La2MoO6 (space group I-42m, no. 121)
functional: SCAN
volume: 16.4 Å³ per atom
experiment: volume 14.85 Å³/atom (diffraction)

RuTaO4 (space group I4_1md, no. 109)
functional: r²SCAN
volume: 11.2 Å³ per atom

Mo2Te3 (space group P-1, no. 2)
functional: r2SCAN+rVV10
volume: 25.4 Å³ per atom

Ti2AlN (space group P6_3/mmc, no. 194)
functional: r²SCAN
volume: 13.1 Å³ per atom

KMnGa3 (space group Pm-3m, no. 221)
functional: r²SCAN
volume: 21.2 Å³ per atom

GaHf2O4 (space group P1, no. 1)
functional: r²SCAN
volume: 12.7 Å³ per atom

GeTeSe (space group I4_1/acd, no. 142)
functional: r2SCAN+rVV10
volume: 30.9 Å³ per atom

YbYI5 (space group Cmcm)
functional: r2SCAN+rVV10
volume: 38.5 Å³ per atom

SrNb (space group P-3m1, no. 164)
functional: r²SCAN
volume: 39.6 Å³ per atom

LaInGa2O6 (space group Ibca, no. 73)
functional: r2SCAN+rVV10
volume: 12.6 Å³ per atom

AlMo3O6 (space group R32)
functional: r²SCAN
volume: 10.0 Å³ per atom

GaTiN (space group R-3m, no. 166)
functional: r²SCAN
volume: 14.3 Å³ per atom

ordered Sr0.5Ca0.5AuAs (space group Imm2, no. 44)
functional: r²SCAN
volume: 24.1 Å³ per atom

BaCrNb4O8 (space group P4/m)
functional: r²SCAN
volume: 12.5 Å³ per atom

ThMn2GeSi (space group I4mm)
functional: r²SCAN
volume: 18.2 Å³ per atom

Fe5CoSn2 (space group Amm2, no. 38)
functional: r²SCAN
volume: 14.1 Å³ per atom

Hf2Fe17 (space group P6_3/mmc, no. 194)
functional: r²SCAN
volume: 13.0 Å³ per atom

MoNiIrSi2 (space group P2_1/m, no. 11)
functional: r²SCAN
volume: 13.2 Å³ per atom

Cu3AsP (space group P-3m1, no. 164)
functional: r2SCAN+rVV10
volume: 14.9 Å³ per atom

VWSn2 (space group P2/c, no. 13)
functional: r²SCAN
volume: 23.1 Å³ per atom

ilmenite-type CuVO3 (space group R-3, no. 148)
functional: r2SCAN+U
volume: 9.9 Å³ per atom

Y2Zn2Se5 (space group C2/m)
functional: r2SCAN+rVV10
volume: 26.2 Å³ per atom

In2SbTe5 (space group Cm, no. 8)
functional: r2SCAN+rVV10
volume: 33.8 Å³ per atom

GaGe2As (space group R3m, no. 160)
functional: r²SCAN
volume: 22.9 Å³ per atom